First-principles data

HSE06 gives CuOSY [P4/nmm] (5 GPa) a calculated lowest direct band-gap energy E_dir of 2.968 eV. PBEsol gives BaMgPdSr [R3m] an electronic DOS in a window of about ±0.2 eV centered on the Fermi energy of 0.742 states/eV per atom, a VRH shear modulus G of 5.88 GPa, a modulus of elasticity (Hill average) of 15.99 GPa, a C11 of 34.75 GPa, a C12 of 26.56 GPa and a C13 of 10.32 GPa. r²SCAN predicts that CsIrO6Rb2 [Fm-3m] (remark: doubtful: two programs disagree under PBEsol) has a median of the optical transition energies of 2.016 eV. PBEsol gives AlCdGaNa2O8Zn3 [P1] a lowest ω_opt(Γ) (< 0 if imaginary) of 79.62 1/cm, an average high-frequency dielectric constant of 3.860 and an orientationally averaged refractive index in the long-wavelength limit of 1.965. optB88-vdW predicts that AuPSe4 [P-1] has a volume of 29.3 A^3/atom. PBEsol predicts that I4MgRb2 [I4/mmm] has an average electron effective mass of 0.70 m_0. SevenNet-0 (machine-learned potential) gives CrFe3Zr2 [R-3m] (remark: not the ground state) a K_0 of 135 GPa. r2SCAN+D3(BJ) predicts that S [P3221] (shear strain of +2.4% between the [1-100] and [11-20] directions) has a lowest ω_opt(Γ) (< 0 if imaginary) of 21.97 1/cm. HSE06 gives Fe4Ga3 [I4/mmm] a volume of 13.7 A^3/atom. PBEsol gives TeZn [F-43m] (shear strain of +4.5% between the [001] and [110] directions) (remark: doubtful) a static relative permittivity of 11.5. Measurements on unstrained TeZn (zincblende, F-43m) find a static permittivity of 10.4. PET-OMAD-S (machine-learned potential) gives AuCZr2 [P63/mmc] a K_0 of 136 GPa. r²SCAN gives Br2FrNa2ORb [I4mm] a mass density of 4.155 g/cc, an avg. NN distance r_NN of 2.748 angstrom, a unit-cell edge length a of 4.833 angstrom and an average distance d_avg from Na to the 2 nearest atoms of 2.416 angstrom. r2SCAN+rVV10 gives HfO6SnZn2 [R3] a volume of 11.4 A^3/atom. PBEsol predicts that chalcopyrite CuGaS2 [I-42d] (-2% uniaxial strain along [110]) (remark: without LO-TO splitting) has a highest optical phonon frequency at Γ of 362 1/cm. In the lab, unstrained CuGaS2 (chalcopyrite, I-42d) shows a highest zone-centre phonon of 372 cm⁻¹ (Raman spectroscopy). PBEsol gives FH4K5 [R-3m] (shear strain of +1.2% between the [0001] and [11-20] directions) a calculated lowest direct band-gap energy E_dir of 3.496 eV. PBEsol gives Ge2PdRhY [I-4m2] a K_0 of 136 GPa.